DFT results

[DFT (PBEsol)] Ga2Al3P5 (R3m): cell volume per atom = 20 Å³/atom
[r2SCAN+D3(BJ)] rhombohedral TiSnPtS6 (titanium tin platinum sulfide) (R3, #146): cell volume per atom = 21 Å³/atom
[SOGGA] Ga5N2As3 (Imm2): cell volume per atom = 17 Å³/atom
[PET-MAD-S 1.6 (machine-learned potential)] TiPd2 (I4/mmm), -2% uniaxial strain along [001]: cell volume per atom = 15 Å³/atom
[PET-OMat-S (machine-learned potential)] orthorhombic intermetallic Ti3In (Pmmn, #59): cell volume per atom = 18 Å³/atom
[HSE06 hybrid DFT] AlPt (P4/mmm): cell volume per atom = 14 Å³/atom
[DFT (PBEsol)] hexagonal intermetallic MnIn (P6/mmm, #191), +1% uniaxial strain along [11-20]: cell volume per atom = 19 Å³/atom
[rVV10] hexagonal F (P63/m, #176), at 1 GPa: cell volume per atom = 14 Å³/atom
[SevenNet-0 (machine-learned potential)] rhombohedral RbZn2BO3Cl2 (R32, #155), at 6 GPa: cell volume per atom = 18 Å³/atom
[DFT (PBEsol)] rhombohedral In2Al2P3Sb (R3m, #160): cell volume per atom = 25 Å³/atom
[HISS] orthorhombic ordered Al0.5In0.5Te (I222, #23): cell volume per atom = 31 Å³/atom
[SCAN] tetragonal intermetallic Ru2CuNi (P4mm, #99): cell volume per atom = 12 Å³/atom
[mBEEF] SrGaN (P4/nmm), -2% uniaxial strain along [100]: cell volume per atom = 19 Å³/atom
[DFT (PBEsol)] cubic CaSiO3 perovskite (Pm-3m, #221), -1% uniaxial strain along [001]: cell volume per atom = 9 Å³/atom; vs experiment: unstrained CaSiO3 (P-1): volume = 13.26 Å³/atom (diffraction)
[r2SCAN+D3(BJ)] CsBrF2 (R-3m), +0.75% biaxial strain in the (0001) plane: cell volume per atom = 23 Å³/atom
[r2SCAN meta-GGA] reidite (ZrSiO4): cell volume per atom = 10 Å³/atom; vs experiment: volume = 9.81 Å³/atom (diffraction)